Computed values

Formula; Symmetry; Functional; Remark; Volume per atom [Å³/atom]; measured
CoNiAl2; P21; GGA-PBEsol; -; 11.9; -
ScInGa2O6; R3; r²SCAN; -; 10.8; -
RuMn₂Ge; F4̄3m, cubic; GGA-PBEsol; doubtful; 12.3; -
Rb2PtI6; Fm-3m; PET-OMAD-S (machine-learned potential); -; 38.3; volume = 39.20 Å³/atom (diffraction)
β-brass (ZnCu); Pm3̄m, cubic; GGA-PBE; -; 13.1; volume = 12.77 Å³/atom (diffraction)
GeSiC₂; P3m1, trigonal; GFN1-xTB (tight binding); -; 11.8; -
wurtzite lithium chloride; -; GGA-PBE; -; 21.1; LiCl (Fm-3m): volume = 17.00 Å³/atom (diffraction)
TaWMoSi6; Fmm2; PET-MAD-S 1.6 (machine-learned potential); -; 13.6; -
Mg₅CdSe₆; P3m1, trigonal; SevenNet-0 (machine-learned potential); -; 27.5; -
Y₆GaC₂Pb; P4/mmm, tetragonal; LDA; -; 21.9; -
GaAl₂PAs₂; P1, triclinic; PET-MAD-S 1.6 (machine-learned potential); -; 22.1; -
hexagonal tungstic oxide; P6/mmm, hexagonal; GGA-PBE; -; 15.2; volume = 14.99 Å³/atom (diffraction)
Li2TiO3; C2/c; MACE-MPA-0 (machine-learned potential); -; 9.0; -
MnBi (manganese bismuthide); P6₃/mmc, hexagonal; MACE-MPA-0 (machine-learned potential); -; 22.6; volume = 24.50 Å³/atom (diffraction)
TaHfSe₄; C2/m, monoclinic; PBE+D3(BJ); -; 22.4; -
YSc4N5; C2/m; GGA-PBEsol; -; 11.8; -
GaInSSe; P6₃mc, hexagonal; MACE-MPA-0+D3(BJ) (machine-learned potential); -; 26.2; -
Sn₂Au; Fm3̄m, cubic; LDA; -; 24.2; Sn2Au (Pbca): volume = 23.72 Å³/atom (diffraction)
InAl₃As₄; P4̄3m, cubic; GGA-PBEsol; -; 24.1; -
Zn3TeO2; Cmc21; GGA-PBE; -; 16.5; -
TiZrSrBaO₆; I4̄, tetragonal; rigid-ion Morse (force field); doubtful; 13.4; -
NbTa₃O₁₀; Pm, monoclinic; GGA-PBE; -; 17.9; -
Ni3Sn4; C2/m; optB88-vdW; -; 18.6; volume = 17.86 Å³/atom (diffraction)
AlSrGe; P6̄m2, hexagonal; PET-MAD-S 1.6 (machine-learned potential); -; 25.4; -
SnZrS₂Se₂; P2/m, monoclinic; LDA; -; 23.0; -
GeSiO₄; Cmmm, orthorhombic; r²SCAN; -; 8.5; -
Ti₂CaSrO₆; I4̄2m, tetragonal; PET-OMAD-S (machine-learned potential); -; 11.4; -
SnGeO₄; Pmn2₁, orthorhombic; GGA-PBEsol; -; 10.8; -
GaAl₃P₄; P4̄3m, cubic; PET-OMat-S (machine-learned potential); -; 20.9; -
L12 Pt₃Ag; -; GGA-PBE; -; 16.0; volume = 14.83 Å³/atom (diffraction)
orthorhombic antiperovskite Ca₃NP; -; GGA-PBEsol; -; 20.3; Ca3NP (Pm-3m): volume = 21.16 Å³/atom (diffraction)
SnGeSi₆C₈; Cm, monoclinic; GGA-PBE; -; 11.5; -